Computed values

Formula	Space group	System	lab value	Theory	Remark	Result
B20 PtGa	-	-	-	PBEsol	doubtful	density of electronic states g(E) within roughly 0.4 eV on either side of the Fermi level 0.215 states/eV per atom
TiMoTe4	P-6m2	Sc substituting for Mo, 1 in 4	-	rev-vdW-DF2	-	density of electronic states g(E) within roughly 0.4 eV on either side of the Fermi level 0.737 states/eV per atom
La5 Sb3	P63/mcm	zirconium incorporated on the lanthanum sublattice (8-fold site), substituted fraction x = 1/20	-	PBE	-	density of electronic states g(E) within roughly 0.4 eV on either side of the Fermi level 1.011 states/eV per atom
YPtCu4	F-43m	neutral Pt vacancy, 24-atom cell	-	PBEsol	-	density of electronic states g(E) within roughly 0.4 eV on either side of the Fermi level 0.458 states/eV per atom
O6 Os2 Rb1	I41/amd	ruthenium incorporated on the osmium sublattice, substituted fraction x = 1/8	-	PBEsol	doubtful: the average over energy may be far from the value at the Fermi level itself, and can even change the other way	density of electronic states g(E) within roughly 0.4 eV on either side of the Fermi level 0.616 states/eV per atom
C1 N1 Zr2	P-3m1	-	-	PBEsol	-	density of electronic states g(E) within roughly 0.4 eV on either side of the Fermi level 0.230 states/eV per atom
rutile rhodium(IV) oxide	-	-	-	LDA	-	density of electronic states g(E) within roughly 0.4 eV on either side of the Fermi level 0.590 states/eV per atom
Zr3CN	R3c	neutral N interstitial, 30-atom cell	-	r²SCAN	-	density of electronic states g(E) within roughly 0.4 eV on either side of the Fermi level 0.480 states/eV per atom
Al4 Ba1	I4/mmm	-	-	WC	-	density of electronic states g(E) within roughly 0.4 eV on either side of the Fermi level 0.293 states/eV per atom
Co2NiAgAl4	Pmmm	Au substituting for Co (site 1 of 2), 25% Au	-	SCAN	-	density of electronic states g(E) within roughly 0.4 eV on either side of the Fermi level 0.291 states/eV per atom; spin polarization around the Fermi energy -14.40 %; M_tot per cell 3.67 Bohr magnetons; largest on-site spin moment 1.252 Bohr magnetons
NbMoSe4	P-6m2	neutral Nb interstitial, 24-atom cell	-	r²SCAN+D3(BJ)	doubtful	density of electronic states g(E) within roughly 0.4 eV on either side of the Fermi level 0.310 states/eV per atom
ordered W0.75Mo0.25Te2	Pm	-	-	PBE+D3(BJ)	-	density of electronic states g(E) within roughly 0.4 eV on either side of the Fermi level 0.312 states/eV per atom
TaWN2	Pmm2	-	-	PBEsol	-	density of electronic states g(E) within roughly 0.4 eV on either side of the Fermi level 0.385 states/eV per atom
Ti5Nb	P6/mmm	neutral Nb-on-Ti antisite (11-fold site), 36-atom cell	-	r²SCAN	-	density of electronic states g(E) within roughly 0.4 eV on either side of the Fermi level 1.144 states/eV per atom
Al1 Ga3 N3 P1	P3m1	sulfur incorporated on the nitrogen sublattice (next to 1 Al and 3 Ga), substituted fraction x = 1/12	-	PBE	-	density of electronic states g(E) within roughly 0.4 eV on either side of the Fermi level 0.086 states/eV per atom
Ta2NbC3	P-3m1	Pb substituting for Ta, 1 in 8	-	PBEsol	-	density of electronic states g(E) within roughly 0.4 eV on either side of the Fermi level 0.314 states/eV per atom
hcp Re	P63/mmc	neutral Re interstitial, 48-atom cell	-	r²SCAN	-	density of electronic states g(E) within roughly 0.4 eV on either side of the Fermi level 0.693 states/eV per atom
Mo1 S2 Se2 Ti1	P3m1	-	-	rev-vdW-DF2	-	density of electronic states g(E) within roughly 0.4 eV on either side of the Fermi level 0.307 states/eV per atom
Cu1 Mn1 Sb1	I-4m2	-	Cu1 Mn1 Sb1 (cubic half-Heusler, F-43m): ordered moment = 3.9 μB (for Mn)	LDA	-	density of electronic states g(E) within roughly 0.4 eV on either side of the Fermi level 0.481 states/eV per atom; largest on-site spin moment 3.978 Bohr magnetons
In2Ga4AsSb5	Pm	Sn substituting for Sb (site 4 of 5), 10% Sn	-	r²SCAN	-	density of electronic states g(E) within roughly 0.4 eV on either side of the Fermi level 0.112 states/eV per atom
Ag3 Au1 Mg4	Im-3m	neutral magnesium-on-gold antisite, supercell of 64 atoms	-	r²SCAN	-	density of electronic states g(E) within roughly 0.4 eV on either side of the Fermi level 0.271 states/eV per atom
N2 Ta1 Zr1	P-6m2	neutral interstitial carbon atom, supercell of 36 atoms	-	PBEsol	-	density of electronic states g(E) within roughly 0.4 eV on either side of the Fermi level 0.341 states/eV per atom
ordered Zr0.6Ti0.4C	C2/m	neutral carbon vacancy (site 1 of 3), supercell of 30 atoms	-	PBE	-	density of electronic states g(E) within roughly 0.4 eV on either side of the Fermi level 0.223 states/eV per atom
Ir3Te2Se4	Cm	-	-	r²SCAN	-	density of electronic states g(E) within roughly 0.4 eV on either side of the Fermi level 0.216 states/eV per atom; ΔH_mix relative to IrTe2 (C2/m) and IrSe2 (C2/m) -3.674 meV/atom
B4 C4 La1 Y1	P4/m	neutral yttrium vacancy, supercell of 40 atoms	-	PBEsol	-	density of electronic states g(E) within roughly 0.4 eV on either side of the Fermi level 0.139 states/eV per atom
Al2 C1 Mo3	P4132	-	-	LDA	-	density of electronic states g(E) within roughly 0.4 eV on either side of the Fermi level 0.662 states/eV per atom
Rh2Sn	Pnma	-	-	PBE	-	density of electronic states g(E) within roughly 0.4 eV on either side of the Fermi level 0.734 states/eV per atom
TaP2	I4/mmm	neutral P vacancy, 27-atom cell	-	PBE	-	density of electronic states g(E) within roughly 0.4 eV on either side of the Fermi level 0.360 states/eV per atom
S1 Se2 Te1 Ti2	P-3m1	-	-	PBE+D3(BJ)	-	density of electronic states g(E) within roughly 0.4 eV on either side of the Fermi level 0.608 states/eV per atom
As2 B2 In1 P1	P3m1	carbon incorporated on the boron sublattice (next to 4 As), substituted fraction x = 1/8	-	r²SCAN	-	density of electronic states g(E) within roughly 0.4 eV on either side of the Fermi level 0.117 states/eV per atom
TiTaNb2N4	P3m1	Zr substituting for Ta, 1 in 4	-	PBEsol	-	density of electronic states g(E) within roughly 0.4 eV on either side of the Fermi level 0.316 states/eV per atom
ordered Ge0.75Sn0.25	P-4m2	aluminum incorporated on the germanium sublattice (next to 4 Ge), x_Al = 16.7%	-	WC	-	density of electronic states g(E) within roughly 0.4 eV on either side of the Fermi level 0.341 states/eV per atom